Calculated properties

MgZn$_2$S$_3$ [P3m1] was studied in PBE0, where its calculated smallest direct gap equals 4.146 eV.
Within HSE03, ZrSiO4 [C2] is found to have a calculated smallest direct gap of 6.075 eV.
Within HSE06@PBE, Ge$_2$SiN$_4$ [Pm] (shear strain of +3.6% between the [001] and [010] directions) is found to have a calculated smallest direct gap of 4.383 eV.
Within B3LYP, cubic HfO2 [Fm-3m] is found to have a calculated smallest direct gap of 5.840 eV. Measurements on HfO2 (monoclinic, P21/c) find a smallest direct gap of 5.61 eV (powder, 300 K, diffuse reflectance).
Within WC, K$_2$HCl [P4/mbm] is found to have a calculated smallest direct gap of 3.769 eV.
Within GFN1-xTB (tight binding), zinc blende BP [F$\bar{4}$3m] (-2% [110] uniaxial strain) is found to have a calculated smallest direct gap of 2.932 eV. When BP (F-43m) is measured, the smallest direct gap is 4.25 eV (film, photo- and electroreflectance).
Within r²SCAN, In$_2$AlAs$_3$ [I$\bar{4}$m2] (-3% [110] uniaxial strain) is found to have a calculated smallest direct gap of 0.704 eV.
ordered Ti$_{0.5}$Hf$_{0.5}$O$_2$ [Cmmm] (at the lattice parameters of SnHfO$_4$) was studied in PBE0, where its calculated smallest direct gap equals 4.252 eV.
Within GW (G₀W₀@PBEsol), AlBN$_2$ [P3m1] is found to have a calculated smallest direct gap of 6.351 eV.
In$_2$ScAlN$_4$ [I$\bar{4}$] was studied in HSE, where its calculated smallest direct gap equals 2.984 eV.
MgZn3S4 [Pm] (+2.4% uniaxial strain along [010]) was studied in HSE06@PBE, where its calculated smallest direct gap equals 3.496 eV. Measurements on Zn0.75Mg0.25S (alloy, P63mc) find a band gap of 3.95 eV (film, 300 K, optical transmission).
Within HSE06@PBE, ordered AlAs$_{0.5}$Sb$_{0.5}$ [R3m] is found to have a calculated smallest direct gap of 1.078 eV.
2H-SiC [P6$_3$mc] was studied in GW (G₀W₀@PBE), where its calculated smallest direct gap equals 4.994 eV. In the lab, SiC (3C, F-43m) shows a smallest direct gap of 6.0 eV (298 K).
Within HSE, ordered InP$_{0.5}$As$_{0.5}$ [P3m1] is found to have a calculated smallest direct gap of 0.673 eV.
Within GFN1-xTB (tight binding), AlB$_4$N$_5$ [R3m] is found to have a calculated smallest direct gap of 1.082 eV.
Within r²SCAN, Sc$_4$In$_3$GaN$_8$ [Pm] is found to have a calculated smallest direct gap of 1.664 eV.
rock-salt NaCl [Fm-3m] was studied in GW (G₀W₀@PBE), where its calculated smallest direct gap equals 8.216 eV. As measured, it has a band gap of 8.8 eV (cubic).
Within GGA-PBEsol, Rb$_2$PdC$_2$ [P$\bar{3}$m1] is found to have a calculated smallest direct gap of 1.503 eV. In the lab, it shows a smallest direct gap of 2.77 eV (powder, diffuse reflectance).
Within HSE06@PBE, Al3InN4 [Cm] (+1.5% uniaxial strain along [010], other dimensions held) is found to have a calculated smallest direct gap of 3.485 eV.
Within HSE06@PBE, sinoite (Si$_2$N$_2$O) (+1.2% (001) biaxial strain) is found to have a calculated smallest direct gap of 6.337 eV.
Within HSE06@PBE, Ge$_8$S$_2$Se$_3$Te$_3$ [Pmm2] is found to have a calculated smallest direct gap of 0.705 eV.
HgMgS2 [P3m1] (+2% uniaxial strain along [0001], other dimensions held) was studied in PBE0@PBE, where its calculated smallest direct gap equals 2.299 eV.
Within HSE06@PBE, SnCdSi$_2$O$_6$ [C2/c] is found to have a calculated smallest direct gap of 4.191 eV.
ordered Hf$_{0.25}$Zr$_{0.75}$Se$_2$ [P$\bar{4}$3m] was studied in GGA-PBE, where its calculated smallest direct gap equals 0.497 eV.
Within GGA-PBEsol, ordered Sr$_{0.5}$Ca$_{0.5}$F$_2$ [R$\bar{3}$m] (+1.5% (0001) biaxial strain) is found to have a calculated smallest direct gap of 6.994 eV.
Within HSE06@PBE, In$_2$GeHfO$_7$ [Cm] (-3% (001) biaxial strain) is found to have a calculated smallest direct gap of 4.255 eV.
Within GFN1-xTB (tight binding), Ge3Si5 [Cm] (+3% biaxial strain in the (100) plane, other dimensions held) is found to have a calculated smallest direct gap of 0.313 eV.
Within r²SCAN, KScPb2O6 [Amm2] (on the lattice of KScTi2O6) is found to have a calculated smallest direct gap of 1.699 eV.
ordered PbS$_{0.5}$Se$_{0.5}$ [P4/mmm] (+2.4% (001) biaxial strain) was studied in GGA-PBE, where its calculated smallest direct gap equals 0.505 eV. Measurements on unstrained PbS0.5Se0.5 (alloy, Fm-3m) find a band gap of 0.33 eV (300 K).
Cu$_2$S [Fm$\bar{3}$m] was studied in HSEsol, where its calculated smallest direct gap equals 0.335 eV. In experiments on Cu2S (γ), the smallest direct gap is 1.83 eV (film, 300 K, transmission and reflection).
GeHfO3 [Amm2] was studied in GW (G₀W₀@PBE), where its calculated smallest direct gap equals 4.106 eV.
BaSrTi$_2$O$_6$ [Fm$\bar{3}$m] (+3% [111] uniaxial strain) was studied in HSE, where its calculated smallest direct gap equals 3.179 eV. In the lab, BaSrTi2O6 (alloy, Pm-3m) shows a smallest direct gap of 3.96 eV (film, optical transmittance).